First-principles data

Calculations on Hf$_5$CN$_4$ (#166) with PET-MAD-S 1.6 (machine-learned potential) yield a formation energy of -1.78 eV per atom.
Calculations on rorisite (CaFCl) (#129) with AM05 (remark: doubtful) yield a hole mass (harmonic mean over directions) of 1.579 m_e.
With SevenNet-l3i5 (machine-learned potential), we obtain for rhombohedral elemental bismuth (#166) (pressure: 4.5 GPa) (remark: without LO-TO splitting) a highest zone-center phonon of 88 cm⁻¹. Experimentally, Bi (rhombohedral, R-3m) at ambient pressure has a highest zone-centre phonon of 90 cm⁻¹ (single crystal, 300 K, Raman scattering).
With DFT-PBE, we obtain for ScZnAlC$_2$ (#115) (pressure: 4 GPa) a computed band gap of 0.56 eV.
With DFT-PBE, we obtain for MnGaGe (P4/nmm) a density of states within about 0.2 eV of the Fermi level of 0.587 states/eV per atom and a largest spin moment on one atom of 1.913 μB. When it is measured, the ordered moment is 1.66 μB (Cu2Sb type, for Mn, M(I) site).
With DFT-PBE, we obtain for Cu$_2$Ag$_5$In$_3$ (#6) a volume of 19.2 Å³ per atom.
With DFT-PBEsol, we obtain for Ge$_2$Bi$_2$Te$_5$ (#8) (-2% axial strain in the [010] direction) an energy relative to the unstrained cell of 5.263 meV/atom and a uniaxial stress, positive in tension of -2.698 GPa.
Calculations on barium fluorohydride (BaHF) (#216) with DFT-PBEsol yield a density of 4.373 g/cm³, a mean distance to the nearest neighbour of 2.687 Å, a lattice constant a of 6.206 Å and a mean distance from the Ba site to its 8 nearest neighbours of 2.687 Å.
Calculations on diniobium pentoxide (Nb$_2$O$_5$) (#11) (uniaxial [100] strain of +2.4%, laterally clamped) with PBE+D3(BJ) (remark: doubtful: the result may have an error that comes from the set-up or the analysis) yield an electron effective mass of 1.12 electron masses. Experiment gives Nb2O5 (α) an electron mass of 4 m_e (oxygen-deficient, n-type, Seebeck effect).
Calculations on V6O13 (C2/m) (-1.5% biaxial strain in the (001) plane) with DFT (LDA) yield a magnetic moment of 0.19 μB per atom.
With PW91, we obtain for BiTaO4 (Cmmm) a volume of 14.6 Å³ per atom. When BiTaO4 (Pnna) is measured, the volume is 13.72 Å³/atom (diffraction).
With DFT-PBE, we obtain for In$_4$GaSb$_5$ (#160) (+0.5% axial strain in the [11-20] direction) a lattice constant a of 4.636 Å, a lattice constant c of 56.73 Å, a density of 5.351 g/cm³, a mean distance to the nearest neighbour of 2.818 Å, a shortest distance from Ga to its first shell of neighbours of 2.703 Å and a longest distance from Ga to its first shell of neighbours of 2.797 Å.
Calculations on Zr$_3$Nb$_2$O$_{10}$ (#12) (-1.6% axial strain in the [100] direction) with MACE-MPA-0 (machine-learned potential) yield a volume of 11.0 Å³ per atom.
With PET-OMAD-S (machine-learned potential), we obtain for AlInN$_2$ (#160) ((0001) biaxial strain, ε$_∥$ = +2%, ε$_⊥$ = 0) an energy relative to the unstrained cell of 11.27 meV/atom and a mean in-plane stress, positive in tension of 6.724 GPa.
Calculations on Nb2AlC MAX phase (P63/mmc) (at 3 GPa) with DFT-PBE (remark: without LO-TO splitting) yield a highest zone-center phonon of 642 cm⁻¹.
Calculations on CdTe (I-4m2) with PW91 yield a density of states within about 0.2 eV of the Fermi level of 0.349 states/eV per atom and a mean Fermi velocity of 10.54 10⁵ m/s.